Calculated properties

Formula & Symmetry & System & expt. & Functional & Remark & Result \\
\hline
Hf1 P4 Sc3 Ti4 & I4mm, No. 107 & - & - & r2SCAN & - & volume 16 Å3/atom \\
F5 In1 Zn1 & C2/c, No. 15 & - & - & PET-MAD-S 1.6 (machine-learned potential) & - & volume 13 Å3/atom \\
Hf2N2S & Immm & on the lattice of Hf2N2Se & - & HSE03 & - & calculated bandgap energy 3.0 eV \\
ordered Al0.6Ga0.4As & Imm2, No. 44 & - & - & PBE0 & - & calculated bandgap energy 2.7 eV \\
SrGa2O4 & Fd-3m & - & - & r2SCAN & - & density ρ 5.501 g/cm³; average nearest-neighbor distance ⟨dNN⟩ 2.076 Å; lattice constant a 8.891 Å; average nearest-neighbor distance at the 6-coordinate Ga site 2.045 Å \\
Au2SbAsS4 & P1 & -1% biaxial strain in the (010) plane & - & PBEsol & without LO-TO splitting & highest Γ-point phonon frequency 404 1/cm \\
Ca1 P2 Si1 & I-42d, No. 122 & - & - & PBEsol & - & directionally averaged hole effective mass (harmonic mean) 0.378 m_e; largest normal-mode wavenumber at the simulation cell's Brillouin-zone center 506.4 1/cm \\
ordered Ca2SiSe3.5S0.5 & Pm, No. 6 & (100)-plane biaxial strain: +0.8% & - & vdW-DF & - & calculated minimum direct band gap 2.499 eV \\
cubic silicon hexaboride & - & - & volume 10.06 Å³/atom (diffraction) & PBEsol & - & volume 10 Å3/atom \\
MgCN2 (magnesium carbodiimide) & R-3m, No. 166 & - & - & HSE06 & - & calculated bandgap energy 5.1 eV \\
Cu1 O2 S1 Si1 & Pmc2_1, No. 26 & - & - & r2SCAN+D3(BJ) & - & lattice constant a 2.908 Å; density ρ 3.672 g/cm³; average nearest-neighbor distance ⟨dNN⟩ 1.804 Å; shortest center-to-vertex distance in the O coordination polyhedron 1.601 Å; distance from oxygen to the furthest atom in its first coordination sphere 1.661 Å \\
Hg1 S2 Sn1 & P3m1, No. 156 & - & - & PBEsol & doubtful: it relaxed to a cell whose proportions differ from the given one's by over 8% & volume 26 Å3/atom \\
As1 B2 P1 & I-42d, No. 122 & (100)-plane biaxial strain: -0.8% & - & PBEsol on HSE06 bands with spin–orbit coupling & - & directionally averaged electron mobility at room temperature 1812 cm²/Vs; average electron mobility in the strained plane at room temperature 1448 cm²/Vs; out-of-plane component of the electron mobility μn under in-plane strain (300 K) 2541 cm²/Vs; hole mobility at room temperature averaged over x, y and z 2073 cm²/Vs; 300 K average hole mobility in the plane of the applied strain 1881 cm²/Vs; hole mobility perpendicular to the strained plane at room temperature 2457 cm²/Vs \\
Ca2 Cl5 Rb1 & Immm, No. 71 & - & - & r2SCAN & without LO-TO splitting & highest Γ-point phonon frequency 256 1/cm \\
Ca2Nb2O7 & Cmc21 & - & - & SevenNet-0 (machine-learned potential) & - & minimum optical phonon frequency ω_min at the Γ point (imaginary modes negative) 53.61 1/cm \\
Mo7 Ta1 & Im-3m, No. 229 & - & - & WC & - & average DOS within approximately ±0.2 eV of the Fermi level 0.604 states/eV per atom \\
InGa2P3 & I-4m2 & -1.2% biaxial strain in the (001) plane & - & PET-OMat-S (machine-learned potential) & - & E_strained − E_unstrained 2.280 meV per atom; mean in-plane stress (negative in compression) -1.369 GPa \\
K5AgO2Te & P4/mmm & - & - & AM05 & - & average electron effective mass 0.53 m_e \\
Cu3PS4 (copper(I) tetrathiophosphate) & P-43m, No. 215 & - & - & PBEsol & - & Hill-averaged Poisson ratio 0.339; aggregate compressional wave velocity VP 5.669 km/s; polycrystalline shear wave velocity 2.800 km/s; elastic Debye temperature θD 365.5 K \\
ordered Sr0.25Ba0.75S & P4/mmm, No. 123 & - & - & SCAN & - & E_f -2.4 eV/atom \\
Ag1 Cu2 Pt1 & P4mm, No. 99 & with the lattice vectors of NiAgCu2 & - & WC & - & average DOS within approximately ±0.2 eV of the Fermi level 0.338 states/eV per atom; Fermi-surface average of vF 8.129 10⁵ m/s \\
Mg6AgSn & P4/mmm & - & - & HSE06 & - & calculated bandgap energy 0.0 eV \\
Pb1 Sn3 & Pm-3m, No. 221 & - & - & WC & doubtful: it includes the strain energy of another functional's geometry & mixing energy relative to Pb and Sn in the Fm-3m structure 9.492 meV per atom \\
Nb2O5 (diniobium pentoxide) & C2/m, No. 12 & +3% axial strain in the [001] direction & unstrained Nb2O5 (amorphous): static permittivity 41.4 (ac value) & r2SCAN & - & static dielectric constant ε0 34 \\